DFT results

| compound | symmetry | system | theory | remark | result | measured |
|---|---|---|---|---|---|---|
| WSiO5 | C2/c | - | r2SCAN | - | D_calc 5.51 g/cm^3; energy relative to competing phases 62 meV/atom; cohesive energy (E_coh) 6.39 eV atom⁻¹ | - |
| Cd2 Ge1 P4 Si1 | I-4 | (100) surface | r2SCAN | - | E_surf 0.94 J m-2 | - |
| RhIr8HgAl8 | P4/nmm | - | r2SCAN | - | D_calc 13.66 g/cm^3; energy relative to competing phases 22 meV/atom; cohesive energy (E_coh) 6.00 eV atom⁻¹; DOS(EF) 0.19 per eV per atom | - |
| Mg15 Sn1 Te16 | I-43m | point defect H_{i} | the study of a defect (r²SCAN, against HSE06's band edges, with one trapped carrier's self-interaction removed) | - | energy of formation of the defect with the Fermi energy at the gap centre, in the growth limit that favours it 1.00 eV | - |
| Ge1 In2 Mg1 N4 | I-42m | (102) surface | r2SCAN | - | E_surf 1.73 J m-2 | - |
| N16 Nb1 Ta2 Ti13 | P4/mmm | point defect V_{N}^{×}, in the nitrogen-rich limit | r2SCAN | - | formation enthalpy 0.37 eV | - |
| In3 Lu1 O6 | R3 | - | r2SCAN | - | modulus of elasticity in shear 67 GPa; modulus of elasticity 179 GPa | - |
| coesite (SiO2) | C2/c | (010) surface | r2SCAN | - | E_surf 1.52 J m-2 | SiO2 (amorphous): mean surface energy = 0.26 J/m² (296 K, total surface energy, anhydrous, heat of solution) |
| Hf3 Hg2 N2 | R-3m | - | r²SCANh | - | D_calc 14.57 g/cm^3; energy relative to competing phases 81 meV/atom | - |
| LaYCoAlO6 | P21 | (012) surface, no spin | r2SCAN | may be polar | E_surf 1.82 J m-2 | - |
| In4 Mo5 Nb7 O24 | P21/m | - | r2SCAN | - | D_calc 5.44 g/cm^3; energy relative to competing phases 127 meV/atom; cohesive energy (E_coh) 5.95 eV atom⁻¹; DOS(EF) 0.11 per eV per atom | - |
| Nd2 O5 Si1 | C2/c | - | r2SCAN | - | atomic volume 14.6 Å³ per atom | - |
| UO2Cl2 | Pnma | - | r²SCAN+rVV10 | - | compression modulus 33 GPa | - |
| CsErS2 | R-3m | (10-17) surface | r2SCAN | - | E_surf 0.41 J m-2 | - |
| Ca2InTaO6 | P21/c | (100) surface | r2SCAN | - | E_surf 1.35 J m-2 | - |
| K2 O9 Si4 | R3m | - | a learned potential, on slabs that it relaxed and DFT didn't | - | mean surface energy γ of the equilibrium morphology (slabs relaxed by ML force field, not by DFT) 0.33 J m-2; fractional contribution of the dominant facet family to the Wulff surface area, using MLFF-relaxed rather than DFT-relaxed slabs 90 %; equilibrium crystal shape (ECS) flatness (slabs relaxed by ML potential, not DFT) 1; Wulff shape elongation (MLIP-relaxed slabs, no DFT relaxation) 5.1; ECS sphericity from MLFF-relaxed slabs without DFT relaxation 0.69 | - |
| Ag1 O2 Y1 | I41/amd | - | r2SCAN | - | E_form -2.38 eV atom⁻¹ | - |
| O6 Si1 Sr2 Ti1 | Fm-3m | - | r2SCAN | - | theoretical electronic band gap 2.77 eV | - |
| As2 Ca1 Si1 | I-42d | (110) surface | r2SCAN | - | E_surf 0.60 J m-2 | - |
| Sr3Bi2Cu2O8 | Ccc2 | - | PBEsol | - | atomic volume 15.4 Å³ per atom | - |
| Dy3 N4 Y1 | P63/mmc | - | HSE06 | 4f levels left out | theoretical electronic band gap 1.53 eV | - |
| Au2 Na3 Rh1 Sn3 | P-62m | (11-21) surface | r2SCAN | - | E_surf 0.63 J m-2 | - |
| D019 Co3Pt | - | - | r2SCAN | - | magnetic moment per atom 1.51 μ_B/atom | - |
| Cu3 O6 W1 | Pa-3 | point defect V_{O}^{×}, in the oxygen-rich limit | r2SCAN | - | formation enthalpy 2.99 eV | - |
| AgAlTeSe | I212121 | - | HSE06 | - | theoretical electronic band gap 2.07 eV | - |
| wurtzite-derived Zn2SbN3 | Cmc21 | - | DD-r²SCANH with spin-orbit coupling | - | theoretical electronic band gap 1.59 eV | Zn2SbN3 (alloy, P63mc): band gap = 1.55 eV (film, 4.25 K, near-band-edge photoluminescence) |
| ScNiGe | Pnma | - | r2SCAN | - | atomic volume 15.4 Å³ per atom | - |
| As3 Si4 Te1 V4 | P4mm | - | r2SCAN | - | D_calc 6.20 g/cm^3; cohesive energy (E_coh) 4.39 eV atom⁻¹; DOS(EF) 0.28 per eV per atom | - |
| Al1 I6 Y1 | P-1 | - | r²SCAN+rVV10 | - | modulus of elasticity in shear 8 GPa; modulus of elasticity 19 GPa | - |
| Ba1 Cs1 Ge4 Sr2 | Pmmn | (001) surface | r2SCAN | - | E_surf 0.07 J m-2 | - |
| Nd1 Sb1 Te1 | P4/nmm | - | r²SCAN+rVV10 | - | D_calc 7.34 g/cm^3; energy relative to competing phases -109 meV/atom; DOS(EF) 0.18 per eV per atom | - |
| I1 In1 | Cmcm | - | r²SCAN+rVV10 | - | modulus of elasticity in shear 11 GPa; modulus of elasticity 27 GPa | - |